Computed values

With DFT-HSE06, we obtain for ordered PbS0.2Te0.8 (R-3m) ((11-20)-plane biaxial strain: +1.5%) a calculated smallest direct gap of 1.103 eV. Calculations on sulfur(IV) oxide (Aea2) with TASK yield a calculated smallest direct gap of 3.941 eV. Measurements on HgS (P3221) find a band gap of 2.0 eV (α (cinnabar, hexagonal)). Calculations on cinnabar (mercury(II) sulfide) (P3_221) with rev-vdW-DF2 (remark: doubtful: two programs disagree under rev-vdW-DF2) yield a calculated smallest direct gap of 1.179 eV. Calculations on TiLi2Ag2S4 (I-42m) with TASK yield a calculated smallest direct gap of 2.703 eV. Calculations on ZnPb2F6 (I4/mmm) with DD-r2SCANH yield a calculated smallest direct gap of 7.589 eV and a median energy of the optical transitions of 11.90 eV. Calculations on Te4As3PSe2 (Cm) with MN12-SX yield a calculated smallest direct gap of 0.757 eV. Calculations on Cu2CdSiSe4 (I-42m) with DFT-HSE06 yield a calculated smallest direct gap of 1.521 eV and a hole mass (harmonic mean over directions) of 0.319 m_e. Calculations on lead metaantimonate (P-31m) with PBE0@PBE yield a calculated smallest direct gap of 4.242 eV. Calculations on C14H16N2O6 (P-1) (at 8 gigapascals) with DFT (LDA) yield a calculated smallest direct gap of 1.681 eV. Calculations on zirconium triselenide (P2_1/m) (shear strain of +1.5% between the [010] and [100] directions) with r2SCAN+D3(BJ) yield a calculated smallest direct gap of 0.902 eV. Calculations on HfZr2S3Se3 (R3) (-0.5% uniaxial strain along [11-20]) with MS1 yield a calculated smallest direct gap of 1.574 eV. Calculations on Hg2Mg3S3Te2 (I-4m2) with DFT-HSE06 yield a calculated smallest direct gap of 1.277 eV. Calculations on C5H4N2O2 (P2_1/m) (at 2 gigapascals) with HSE06+D3(BJ) yield a calculated smallest direct gap of 4.291 eV. With SOGGA, we obtain for CdPb6Se7 (I4/mmm) a calculated smallest direct gap of 0.413 eV. Calculations on ordered InSe0.5S0.5 (P2/m) with DFT-HSE06 yield a calculated smallest direct gap of 1.971 eV and a hole mass (harmonic mean over directions) of 0.314 m_e. Calculations on Zr3Pt2NiSi3 (P3m1) (on the lattice of Ti3Pt2NiSi3) with DFT-PBEsol yield a calculated smallest direct gap of 1.238 eV. Calculations on ruthenium tetraoxide (C2/c) (+2% equibiaxial strain in (001), other strain components zero) with optB88-vdW yield a calculated smallest direct gap of 2.399 eV. Calculations on C28H30O2S2 (P-1) (at 1.5 gigapascals) with DD-PBE0 yield a calculated smallest direct gap of 2.288 eV. With r2SCANh, we obtain for Ca2AlNbO6 (Fm-3m) a calculated smallest direct gap of 4.349 eV. With DD-PBE0, we obtain for MgSr4S5 (I4/mmm) a calculated smallest direct gap of 3.633 eV. When BeSe (zincblende, F-43m) is measured, the smallest direct gap is 5.5 eV (direct gap at zone centre). Calculations on beryllium selenide (P6_3/mmc) with DFT-HSE06 yield a calculated smallest direct gap of 3.297 eV and a hole mass (harmonic mean over directions) of 0.373 m_e. With GW (G0W0 from HSE06), we obtain for In4Ga2P5As (P3m1) (+1.5% uniaxial strain along [1-100]) a calculated smallest direct gap of 1.044 eV. With DD-r2SCANH, we obtain for C3H3BrO2 (Cmc2_1) (at 1 gigapascals) a calculated smallest direct gap of 5.626 eV and a median energy of the optical transitions of 12.22 eV. With DD-RSH-CAM, we obtain for nitronium nitrate (nitric anhydride) (at 2 gigapascals) a calculated smallest direct gap of 6.169 eV. Calculations on TiCuTlSe3 (P2_1/m) with DFT-r2SCAN yield a calculated smallest direct gap of 0.396 eV. With rMS-RPBEl, we obtain for BiTiBaNaO6 (F-43m) (in the NaSrTiBiO6 lattice) a calculated smallest direct gap of 0.956 eV. Experiment gives CdS (P63mc) at ambient pressure a band gap of 2.5 eV. With mTASK, we obtain for CdS (R3m) (at 4.5 GPa) a calculated smallest direct gap of 3.120 eV. Calculations on SiAs2O7 (P6_3/m) (in the SiP2O7 lattice) with DFT-HSE06 yield a calculated smallest direct gap of 5.955 eV. With GW (G0W0 from r2SCAN), we obtain for ordered Mg0.25Hg0.75S (R3m) ((0001)-plane biaxial strain: +0.8%) a calculated smallest direct gap of 0.718 eV. Calculations on GaInSSe (R3m) ((0001)-plane biaxial strain: +1.6%) with evGW@r2SCAN yield a calculated smallest direct gap of 1.552 eV. Calculations on AlCa2LiSe4 (I-4) with DFT-PBEsol yield a calculated smallest direct gap of 2.914 eV. Calculations on InB4PSb4 (I-4) with r2SCAN0 yield a calculated smallest direct gap of 2.530 eV.